DFT-PBEsol predicts that NiAuIn in P63/mmc has a volume of 16 Å³/atom. DFT-PBEsol predicts that InAl3N4 in Cm (-0.5% uniaxial strain along [001]) has a longest distance from N to its first shell of neighbours of 2.119 Å and a mean transverse strain of 0.133 %. DFT-PBE gives rutile ZnF2 an elastic constant C44 of 32.25 GPa, a Poisson's ratio (Hill average) of 0.344, a longitudinal speed of sound in a polycrystal of 5.550 km/s, a transverse speed of sound in a polycrystal of 2.710 km/s and an elastic Debye temperature of 393.2 K. Experimentally, it has a C44 of 39.5 GPa, a Poisson's ratio of 0.341 (rutile, 298 K, Hill average of single-crystal constants, ultrasonic pulse), a longitudinal speed of sound of 5.643 km/s (rutile, 296 K, isotropic Hill average from single-crystal elastic constants, ultrasonic pulse), a transverse speed of sound of 2.82 km/s (rutile, 296 K, isotropic Hill average from single-crystal elastic constants, ultrasonic pulse) and a Debye temperature of 416.7 K (rutile, 296 K, from elastic constants, from Hill average sound velocities at room temperature, ultrasonic pulse). DFT (LDA) predicts that ordered Hf0.2Zr0.8N in I4/m (-1.5% axial strain along [001] at fixed cross-section) has a computed band gap of 0.0 eV.